First-principles data

crystal & symmetry & method & volume [Å³/atom] & expt. \\
\hline
W5Si3-type Cr$_5$Si$_3$ & - & BLYP & 12.2 & volume = 12.18 Å³/atom (diffraction) \\
scheelite-type BaWO$_4$ & #88 & r2SCAN+D3 & 16.6 & - \\
Nb2AlC MAX phase & P63/mmc & r2SCAN & 14.6 & - \\
Ti2Ga & P63/mmc & B3LYP & 16.6 & volume = 16.15 Å³/atom (diffraction) \\
perovskite CaSnO$_3$ & - & r2SCAN & 12.4 & volume = 12.42 Å³/atom (diffraction) \\
HfAg & #129 & r2SCAN & 19.2 & - \\
InCl$_3$ & #12 & HSE06 & 31.9 & - \\
chalcopyrite CuGaTe$_2$ & #122 & r2SCAN+rVV10, at 300 K with vibrations & 27.2 & - \\
MoPt2-type VPt$_2$ & #71 & HSE06+D3 & 13.9 & volume = 14.39 Å³/atom (diffraction) \\
BaHgSe$_2$ & #26 & revTPSS & 31.4 & volume = 30.76 Å³/atom (153 K, diffraction) \\
orthorhombic perovskite NdScO$_3$ & - & revTPSS & 13.0 & volume = 12.91 Å³/atom (diffraction) \\
defect chalcopyrite HgIn$_2$Se$_4$ & - & vdW-DF-cx & 28.3 & volume = 28.00 Å³/atom (diffraction) \\
ZB GaAs & - & RPBE & 24.4 & volume = 22.59 Å³/atom (diffraction) \\
karrooite (MgTi2O5) & Cmcm & vdW-DF-cx & 11.4 & volume = 11.37 Å³/atom (diffraction) \\
K2Ca(CO3)2 & R-3m & LDA & 12.8 & volume = 13.76 Å³/atom (diffraction) \\
CeCoIn$_5$ & #123 & revPBE+D3 & 22.1 & volume = 22.80 Å³/atom (diffraction) \\
EuB6 & Pm-3m & PBE0 & 10.3 & volume = 10.51 Å³/atom (diffraction) \\
rock-salt KI & - & revPBE+D3 & 43.6 & volume = 43.78 Å³/atom (diffraction) \\
cubic antiperovskite MgNi$_3$C & - & optB88-vdW & 11.1 & - \\
ThCr2Si2-type BaPd$_2$As$_2$ & #139 & AM05 & 20.6 & - \\
Ca$_{10}$Ge$_{16}$B$_6$O$_{51}$ & #32 & PBE & 11.8 & - \\
FeOCl & Pmmn & HSEsol & 17.1 & volume = 16.47 Å³/atom (diffraction) \\
face-centered cubic Pd & - & SCAN & 14.8 & volume = 14.71 Å³/atom (diffraction) \\
Cs$_2$In$_2$(Te$_4$O$_{10}$)(TeO$_3$)$_2$ & #2 & PBE+D3 & 18.2 & volume = 17.95 Å³/atom (298 K, diffraction) \\
YVO4 & I41/amd & r2SCANh & 13.2 & volume = 13.28 Å³/atom (diffraction) \\
BaEu$_2$ZnO$_5$ & #62 & revPBE & 15.2 & volume = 14.48 Å³/atom (diffraction) \\
Yb2Ti2O7 & Fd-3m & LAK & 11.7 & volume = 11.68 Å³/atom (diffraction) \\
sulvanite Cu$_3$NbS$_4$ & #215 & r2SCAN0 & 21.1 & volume = 20.80 Å³/atom (294 K, diffraction) \\
K$_2$Sn$_2$S$_5$ & #15 & r2SCAN & 26.8 & - \\
Ba$_3$Zr$_2$S$_7$ & #136 & vdW-DF3-opt2 & 26.4 & volume = 26.32 Å³/atom (153 K, diffraction) \\
ZrAu$_2$ & #139 & BEEF-vdW & 19.5 & - \\
Cs$_3$Sb$_2$I$_9$ & #164 & rVV10 & 45.9 & volume = 45.73 Å³/atom (diffraction) \\